First-principles data

Si<sub>2</sub>PS<sub>4</sub> in I-4, No. 82 / HSE06 / mean atomic volume 38.0 Å3/atom
LiHgZnInS<sub>4</sub> in I-4, No. 82 / r2SCAN+rVV10 / mean atomic volume 22.3 Å3/atom
lithium tin telluride (LiSn<sub>2</sub>Te<sub>3</sub>) in P4/mmm, No. 123 / r²SCAN / mean atomic volume 29.6 Å3/atom
rubidium gallium oxide (RbGa<sub>3</sub>O<sub>5</sub>) in Pmma, No. 51 / r²SCAN / mean atomic volume 12.2 Å3/atom
Bi<sub>5</sub>HgO<sub>5</sub>(NO<sub>3</sub>)<sub>4</sub>F<sub>3</sub> in P1, No. 1 / optB86b-vdW / mean atomic volume 13.2 Å3/atom
zinc palladium oxide (ZnPdO<sub>3</sub>) in R-3, No. 148 / HSE06 / mean atomic volume 10.6 Å3/atom
Ti5Fe2Ru8Sn2Si3 in C2/m / r2SCAN+rVV10 / mean atomic volume 13.6 Å3/atom
KS4 in C2 / r2SCAN+rVV10 / mean atomic volume 27.5 Å3/atom
K2Li3MnO4 in I41/acd / r2SCAN+U / mean atomic volume 13.5 Å3/atom
silica (SiO<sub>2</sub>) in P-1, No. 2 / r2SCAN+rVV10 / mean atomic volume 16.8 Å3/atom [measured: SiO2 (P3221): volume = 13.03 Å³/atom (diffraction)]
titanium mercury nitride (Ti<sub>10</sub>Hg<sub>7</sub>N<sub>6</sub>) in P6<sub>3</sub>/mmc, No. 194 / r²SCAN / mean atomic volume 14.3 Å3/atom
intermetallic Ru<sub>3</sub>Be in P6<sub>3</sub>/mmc, No. 194 / r²SCAN / mean atomic volume 12.6 Å3/atom